First-principles data

[DFT (r2SCAN)] Na2O4SiZn [C222_1]: atomic volume = 12.6 Å^3/atom; vs observed: Na2O4SiZn (Pc): volume 12.51 Å³/atom (diffraction)
[MACE-MPA-0 (machine-learned potential)] HfWO5 [I4mm]: atomic volume = 20.0 Å^3/atom
[DFT (PBE)] ordered Ge0.4Si0.6 [R-3m], ε_biax = +4.5% in the (11-20) plane: atomic volume = 23.3 Å^3/atom
[MACE-MPA-0 (machine-learned potential)] CHfN4Zr4 [R-3m], ε_biax = +1% in the (11-20) plane: strain energy = 3.721 meV/atom, half-trace of the in-plane stress tensor (compression negative) = 4.789 GPa
[DFT (PBE)] wurtzite CdTe, ε_biax = -2% in the (0001) plane: average electron effective mass = 0.06 m0; vs observed: unstrained CdTe (F-43m): electron mass 0.098 m_e
[DFT (r2SCAN)] Bi2O7Os2 [Fd-3m], +1.5% equibiaxial strain in (001), other strain components zero: strain energy = 7.238 meV/atom, half-trace of the in-plane stress tensor (compression negative) = 6.381 GPa
[DFT-LDA] InMg10Tl [C2]: calculated energy gap = 0.00 eV
[DFT (PBE)] As2AuMn2Ni [R3m]: electronic density of states near the Fermi level (within about 0.2 eV) = 0.253 states/eV per atom, spin polarisation near the Fermi level = 59.26 %, maximum atom-resolved spin moment = 4.028 Bohr magnetons
[DFT (PBEsol)] W2MoN3 [Imm2], +2.4% biaxial strain in the (001) plane, other dimensions held: electronic density of states near the Fermi level (within about 0.4 eV) = 0.566 states/eV per atom, strain energy = 32.29 meV/atom, half-trace of the in-plane stress tensor (compression negative) = 20.41 GPa
[HSE06@PBE] BiLi2NbO6 [R3]: calculated minimum direct energy gap = 3.110 eV
[BLYP] ε-In2S3, ε_biax = +2.4% in the (0001) plane (remark: without LO-TO splitting): highest Γ-point phonon frequency = 280 cm-1; vs observed: unstrained In2S3 (tetragonal defect spinel, I41/amd): highest zone-centre phonon 367 cm⁻¹ (Raman scattering)
[MACE-MPA-0 (machine-learned potential)] Fe3Pt5 [Pm]: K0 = 216 GPa